{"compound": "ZrNb₄VN₆", "space_group": "#156", "system": "at the lattice parameters of RuNb₄VN₆", "method": "LDA", "electronic DOS in a window of about ±0.4 eV centered on the Fermi energy [states/eV per atom]": 0.527}
{"compound": "Mn₃Ni₆InGa₂", "space_group": "#164", "system": "(0001) plane strained biaxially by -1.2%", "method": "PBEsol", "electronic DOS in a window of about ±0.4 eV centered on the Fermi energy [states/eV per atom]": 0.680, "spin polarization near EF [%]": -26.81, "highest spin magnetic moment among all atomic sites [μB]": 3.397}
{"compound": "TiTaC", "space_group": "Imma", "system": "+2.25% biaxial strain in the (001) plane", "method": "rSCAN", "remark": "doubtful: the average over energy may be far from the value at the Fermi level itself, and can even change the other way", "electronic DOS in a window of about ±0.4 eV centered on the Fermi energy [states/eV per atom]": 0.567}
{"compound": "ordered WSe₀.₇₅Te₁.₂₅", "space_group": "#6", "system": "(001) plane strained biaxially by +1.5%", "method": "r2SCAN+D3(BJ)", "electronic DOS in a window of about ±0.4 eV centered on the Fermi energy [states/eV per atom]": 0.232, "elastic strain energy [meV atom⁻¹]": 6.457, "avg. in-plane stress (+ = tension) [GPa]": 2.811}
{"compound": "HfMo₂ReS₈", "space_group": "#156", "system": "-4.5% uniaxial deformation along [0001]", "method": "PBE+D3(BJ)", "electronic DOS in a window of about ±0.4 eV centered on the Fermi energy [states/eV per atom]": 0.276, "spin polarization near EF [%]": 10.36, "highest spin magnetic moment among all atomic sites [μB]": 0.307, "elastic strain energy [meV atom⁻¹]": 10.65, "axial stress under uniaxial loading (tensile positive) [GPa]": -4.294}
{"compound": "Ca₃LaGe₈", "space_group": "#115", "method": "r2SCAN", "electronic DOS in a window of about ±0.4 eV centered on the Fermi energy [states/eV per atom]": 0.293}
{"compound": "IrMn", "space_group": "#123", "system": "(001) plane strained biaxially by -2.4%", "method": "PBEsol", "electronic DOS in a window of about ±0.4 eV centered on the Fermi energy [states/eV per atom]": 0.994, "highest spin magnetic moment among all atomic sites [μB]": 1.812, "elastic strain energy [meV atom⁻¹]": 21.82, "avg. in-plane stress (+ = tension) [GPa]": -11.99}
{"compound": "ordered ReSe₀.₂₅Te₁.₇₅", "space_group": "#156", "system": "at the lattice parameters of W₄SeTe₇", "method": "PBEsol", "remark": "doubtful", "electronic DOS in a window of about ±0.4 eV centered on the Fermi energy [states/eV per atom]": 0.927, "spin polarization near EF [%]": 2.40}
{"compound": "TiV₃O₈", "space_group": "#10", "system": "+1% biaxial strain in (001), no Poisson relaxation", "method": "rSCAN", "electronic DOS in a window of about ±0.4 eV centered on the Fermi energy [states/eV per atom]": 0.416, "spin polarization near EF [%]": 99.71, "highest spin magnetic moment among all atomic sites [μB]": 1.317}
{"compound": "PdCrO₂", "space_group": "#12", "system": "+3% biaxial strain in (001), no Poisson relaxation", "method": "PBE", "electronic DOS in a window of about ±0.4 eV centered on the Fermi energy [states/eV per atom]": 0.342, "highest spin magnetic moment among all atomic sites [μB]": 2.696, "elastic strain energy [meV atom⁻¹]": 18.35, "avg. in-plane stress (+ = tension) [GPa]": 8.473, "expt.": "PdCrO2 (R-3m): ordered moment 2.2 μB (for Cr, at 2 K, by neutron diffraction, on a single crystal)"}
{"compound": "RbAgCuBr₄", "space_group": "#131", "method": "LDA", "electronic DOS in a window of about ±0.4 eV centered on the Fermi energy [states/eV per atom]": 0.211}
{"compound": "InBi", "space_group": "#129", "method": "PBE", "electronic DOS in a window of about ±0.4 eV centered on the Fermi energy [states/eV per atom]": 0.364}
{"compound": "PtNiAu₂", "space_group": "#10", "system": "at the lattice parameters of PtPdAu₂", "method": "PBEsol", "remark": "doubtful", "electronic DOS in a window of about ±0.4 eV centered on the Fermi energy [states/eV per atom]": 0.981, "spin polarization near EF [%]": -27.87}
{"compound": "Ni₈In₃Bi", "space_group": "#187", "method": "vdW-DF-C09", "electronic DOS in a window of about ±0.4 eV centered on the Fermi energy [states/eV per atom]": 0.722}
{"compound": "NbTiSe₄", "space_group": "#31", "method": "PBEsol", "remark": "doubtful", "electronic DOS in a window of about ±0.4 eV centered on the Fermi energy [states/eV per atom]": 0.544}
{"compound": "Fe₅ZnO₈", "space_group": "#216", "method": "vdW-DF-C09", "electronic DOS in a window of about ±0.4 eV centered on the Fermi energy [states/eV per atom]": 0.613, "spin polarization near EF [%]": -28.65, "highest spin magnetic moment among all atomic sites [μB]": 3.731}
{"compound": "NbWTi₂Se₈", "space_group": "#156", "system": "6 GPa", "method": "PW91", "electronic DOS in a window of about ±0.4 eV centered on the Fermi energy [states/eV per atom]": 0.423}
{"compound": "RuIr₂VO₈", "space_group": "#35", "system": "at the lattice parameters of RuIr₂NbO₈", "method": "PBE+U", "electronic DOS in a window of about ±0.4 eV centered on the Fermi energy [states/eV per atom]": 0.577, "spin polarization near EF [%]": 12.80, "highest spin magnetic moment among all atomic sites [μB]": 0.216}
{"compound": "KRe₂S₆", "space_group": "#227", "method": "PW91", "electronic DOS in a window of about ±0.4 eV centered on the Fermi energy [states/eV per atom]": 0.899}
{"compound": "ordered Sn₀.₅Si₀.₅Ge₄C", "space_group": "#8", "system": "+1.6% biaxial strain in (010), no Poisson relaxation", "method": "PBEsol", "electronic DOS in a window of about ±0.4 eV centered on the Fermi energy [states/eV per atom]": 0.111, "elastic strain energy [meV atom⁻¹]": 6.181, "avg. in-plane stress (+ = tension) [GPa]": 3.131}
{"compound": "Co₃NiSi₈", "space_group": "#166", "system": "(0001) plane strained biaxially by +2%", "method": "PW91", "electronic DOS in a window of about ±0.4 eV centered on the Fermi energy [states/eV per atom]": 0.300}
{"compound": "Sn₆S", "space_group": "#163", "system": "(0001) plane strained biaxially by +1%", "method": "vdW-DF", "electronic DOS in a window of about ±0.4 eV centered on the Fermi energy [states/eV per atom]": 0.509}
{"compound": "RuCoNi₂Si₈", "space_group": "#65", "method": "PBE", "electronic DOS in a window of about ±0.4 eV centered on the Fermi energy [states/eV per atom]": 0.284}
{"compound": "Co8Ge5Si3", "space_group": "R3", "method": "revPBE", "electronic DOS in a window of about ±0.4 eV centered on the Fermi energy [states/eV per atom]": 0.463}